In the lab, unstrained Mn3WO6 (Ni3TeO6-type, R3) shows an ordered moment of 4.4 μB (for Mn, 5 K, neutron powder diffraction). According to PBEsol, Mn3WO6 (space group R-3, no. 148) (-1% uniaxial deformation along [11-20]) (remark: not the ground state) has a largest spin moment on one atom of 4.364 μB, an energy relative to the unstrained cell of 0.493 meV/atom and a uniaxial stress, positive in tension of -1.183 GPa. According to r2SCAN, Sn2MnSe3S3 (space group Cm, no. 8) (+1.5% equibiaxial strain in (001)) has a largest spin moment on one atom of 3.392 μB.